Simulation summary

compound  space group  system  method  remark  result  measured
SnSi5N8  Pm  -  DFT-PBEsol  -  mean electronic relative permittivity 4.645; long-wavelength refractive index (mean over directions) 2.155  -
CoC2N2S2  No. 12  2D slab, 1L  rev-vdW-DF2  -  cleavage energy 0.26 J/m²  -
TaMoSSe3  No. 156  substitutional arsenic on the selenium site (site 2 of 3), 16.7% As doping, +1% biaxial strain in the (0001) plane  PBE+SOC  -  density of states within about 0.4 eV of the Fermi level 0.464 states/eV per atom  -
Ga4AlP5(11-20) slab  No. 160  3.9 Å slab  DFT-r2SCAN  -  ionization potential 5.93 eV  -
CoZn  No. 191  -  DFT-PBE  -  lattice constant a 4.883 Å; lattice constant c 4.214 Å; density 7.116 g/cm³; mean distance to the nearest neighbour 2.473 Å; shortest distance between two atoms 2.442 Å  -
CdHgZnS3  P3m1  (11-20) surface, 4.1 Å film  PET-MAD-S 1.6 (machine-learned potential)  -  surface energy 0.29 J/m²  -
Sc4AlN5(110) slab  No. 12  8.8 Å slab  DFT-PBEsol  -  surface energy 2.91 J/m²  -
Ge2SnSiO8  No. 1  -  DFT-PBEsol  doubtful  hole mass (harmonic mean over directions) 7.275 m_e  -
wurtzite InAs(10-10) slab  -  7.4 Å slab  r²SCAN+rVV10  -  ionization potential 5.16 eV  InAs (F-43m): ionisation energy = 5.3 eV (photoemission threshold)
Li3Ag2  No. 123  -  DFT-r2SCAN  -  density of states within about 0.2 eV of the Fermi level 0.300 states/eV per atom  -
cassiterite (SnO2)  -  substitutional iron on the tin site, 1/8 substitution  DFT-PBE  doubtful: the moment doesn't fit the electron count, so bands are partly filled on this k-mesh  computed widest gap near the Fermi level 0.204 eV; computed gap between filled and empty levels 0.000 eV  undoped SnO2 (rutile, P42/mnm): band gap = 3.8 eV (powder, UV-vis-NIR diffuse reflectance)
Al2NP  No. 156  substitutional silicon on the nitrogen site (site 1 of 3), 1/9 substitution  DFT (LDA)  doubtful  net spin moment of the cell 0.254 μB; largest spin moment on one atom 0.032 μB  -
SnSiGe2  P3m1  neutral Ge-on-Sn antisite (next to 1 Ge and 3 Si), 32-atom cell  PBE+D3  -  computed gap between filled and empty levels 0.000 eV  -
Ta3Si2Ge4  No. 5  -  MACE-MPA-0 (machine-learned potential)  -  formation energy -0.29 eV per atom  -
LiSbSn2O6  No. 146  substitutional indium on the tin site (site 1 of 2), 1/6 substitution  revTPSS  doubtful: it includes the strain energy of another functional's geometry  substitution energy 0.57 eV  -
Sn2Si3C4Ge  P1  -  DFT-PBE  -  volume 14.4 Å³ per atom  -
InAl3P4  No. 8  -  HSE06@PBE  -  computed band gap 2.40 eV  -
CuPt-ordered Ga2AsSb(11-20) slab  No. 160  4.2 Å slab  revPBE  -  electron affinity 3.41 eV  -
HfZr2Se6  No. 12  2D slab, 1L  HSE06@PBE  -  ionization potential 5.92 eV  -
Co3NiSi8  No. 221  -  DFT-PBEsol  -  density of states within about 0.4 eV of the Fermi level 0.254 states/eV per atom  -
GaAlO3  -  film, in (100) orientation,, slab thickness of about 12 Å, indexed in the ordered cell, Al atoms nearest the surface replaced with In  DFT-r2SCAN  -  electron affinity 4.08 eV  -
Ni2B(101) slab  No. 140  6.5 Å slab  SevenNet-0 (machine-learned potential)  -  surface energy 1.94 J/m²  -
In2AlP2Sb  No. 44  neutral indium-on-aluminum antisite defect, calculated in a cell of 30 atoms  HSE06@PBE  -  computed widest gap near the Fermi level 1.003 eV; computed gap between filled and empty levels 1.003 eV  -
InAl2AsSb2(010) slab  No. 8  8.7 Å slab  DFT-PBE  -  electron affinity 3.93 eV  -
AlN(001) slab  No. 225  8.1 Å slab  DFT-PBEsol  -  mean distance to the nearest neighbour 2.010 Å; distance between the film's outermost nuclei 6.154 Å; shortest distance between two atoms 1.998 Å  -
Li7Sn2  No. 65  -  DFT-PBE  -  density of states within about 0.4 eV of the Fermi level 0.177 states/eV per atom  -
Ta5NbN6  No. 189  -  vdW-DF2  -  density of states within about 0.4 eV of the Fermi level 0.115 states/eV per atom  -
RuCuAl4  R-3m  (11-20) surface, 8.2 Å film  PET-OMat-S (machine-learned potential)  -  surface energy 1.31 J/m²  -
In2GaP3  No. 156  substitutional germanium on the phosphorus site (next to 4 In), 8.33% Ge-doped  r²SCAN+rVV10  -  computed widest gap near the Fermi level 0.447 eV; computed gap between filled and empty levels 0.000 eV  -
HfNbCN  R3m  -  DFT-r2SCAN  -  density of states within about 0.4 eV of the Fermi level 0.308 states/eV per atom  -
β-TiCl3  -  -  DFT-PBEsol  -  density of states within about 0.4 eV of the Fermi level 0.521 states/eV per atom  -
CdMnTe2(11-20) slab  No. 164  8.1 Å slab  DFT-PBEsol  -  net magnetic moment 1.24 μB per atom  -